Calculated properties

r²SCAN predicts that Ce7Rh3 (space group P63mc) has a computed band gap of 0.00 eV. In the lab, Ce7Rh3 (P63mc) shows a band gap of 0 eV (Th7Fe3 type, a metal, no gap). HSE gives monoclinic BiCoSb$_{14}$Te$_{24}$ (space group Cm) a computed band gap of 0.00 eV. HSE predicts that monoclinic As$_{3}$S$_{6}$Tb (space group P2$_{1}$/m) (remark: 4f levels left out) has a computed band gap of 1.33 eV. HSE gives rhombohedral alite (tricalcium silicate) a computed band gap of 4.82 eV. G0W0 with spin-orbit coupling predicts that monoclinic Hg$_{2}$SrTe$_{3}$ (space group Cc) has a computed band gap of 0.99 eV. HSE06 with spin-orbit coupling gives tetragonal As$_{2}$Cu$_{2}$Sr (space group I4/mmm) a computed band gap of 0.00 eV. When it is measured, the band gap is 0 eV (a metal, no gap). r²SCAN predicts that tetragonal Be$_{2}$Pt$_{2}$Tb (space group P4/nmm) (remark: 4f levels left out) has a computed band gap of 0.00 eV. G0W0 with spin-orbit coupling gives RbAg3Te2 (space group C2/m) a computed band gap of 1.03 eV. r²SCAN+rVV10 predicts that tetragonal ordered Mg$_{0.2}$Cd$_{0.8}$S (space group I$\bar{4}$) has a computed band gap of 1.97 eV. r²SCAN gives triclinic N$_{8}$Nb$_{3}$Zr$_{4}$ (space group P$\bar{1}$) (spin-unpolarized) a computed band gap of 0.00 eV. HSE predicts that monoclinic Al$_{4}$F$_{3}$HO$_{9}$Si$_{2}$ (space group Pc) has a computed band gap of 7.86 eV. r²SCAN+rVV10 predicts that tetragonal Cu$_{8}$Si (space group I4/mmm) has a computed band gap of 0.00 eV. an optimally tuned hybrid with spin-orbit coupling gives scheelite hafnium germanate a computed band gap of 7.04 eV. r²SCAN gives Al7IrW12O48 (space group P1) a computed band gap of 2.75 eV. r²SCAN gives LiNb3O8 (space group P21/c) a computed band gap of 3.60 eV. When it is measured, the band gap is 3.71 eV (powder, diffuse reflectance). HSE gives KBaPO4 (space group Pnma) a computed band gap of 6.91 eV. HSE gives orthorhombic Mn$_{3}$Rb$_{2}$S$_{4}$ (space group Ibam) a computed band gap of 3.43 eV. HSE predicts that PbGe4Te4Se (space group R3m) has a computed band gap of 0.91 eV. HSE gives SnGe2O6 (space group C2/c) a computed band gap of 4.29 eV. DD-r²SCANH with spin-orbit coupling gives orthorhombic Cd$_{2}$SeTe$_{2}$Zn (space group Imm2) a computed band gap of 1.50 eV. r²SCANh predicts that BaVTeO6 (space group P-31c) has a computed band gap of 2.36 eV. HSE predicts that monoclinic gadolinium(III) oxide has a computed band gap of 5.35 eV. Measurements on it find an optical gap of 5.1 eV (roughly, at an unstated temperature, by electron energy-loss spectroscopy, on a thinned polycrystal). r²SCAN gives ScPtGe (space group Pnma) a computed band gap of 0.00 eV. HSE gives cubic ordered Ba$_{0.25}$Sr$_{0.75}$TiO$_{3}$ (space group Im$\bar{3}$m) a computed band gap of 3.35 eV. As measured, Ba0.25Sr0.75TiO3 (alloy, Pm-3m) has a band gap of 3.4 eV (film, UV-vis spectrophotometry).